Calculated properties

compound; symmetry; method; result; experimental value
As2BaMn2; I4/mmm; LDA; spin moment per Mn atom 1.53 μB; ordered moment 3.88 μB (tetragonal ThCr2Si2-type, for Mn, 10 K, neutron powder diffraction)
alpha-NbO2; I41/a; LAK; "longitudinal sound velocity 7.68 km/s; transverse elastic wave velocity 3.96 km/s; ΘD 573 K"; longitudinal speed of sound 7.877 km/s (tetragonal, 298 K, Hill average from single-crystal constants, ultrasonic pulse), transverse speed of sound 4.041 km/s (tetragonal, 296 K, Hill average from single-crystal constants, ultrasonic pulse), Debye temperature 596 K (low-temperature phase (distorted rutile), from elastic constants)
HgSb4S8; C2/c; SCAN; mean atomic volume 24.7 Å³ per atom; volume 24.64 Å³/atom (diffraction)
monteponite (CdO); -; r²SCAN+D3; cell parameter a 4.687 Å; a = 4.72 Å (rock salt, X-ray diffraction)
Hf3Si2; P4/mbm; revTPSS; mean atomic volume 17.6 Å³ per atom; -
GdPd; Cmcm; vdW-DF3-opt2; spin moment per Gd atom 6.96 μB; -
EuGe3Ir; I4mm; r²SCAN+rVV10; formation energy from the elements -0.66 eV/atom; -
Cl5Hg7InS6; P-1; PBE+D3; mean atomic volume 25.5 Å³ per atom; volume 25.02 Å³/atom (293 K, diffraction)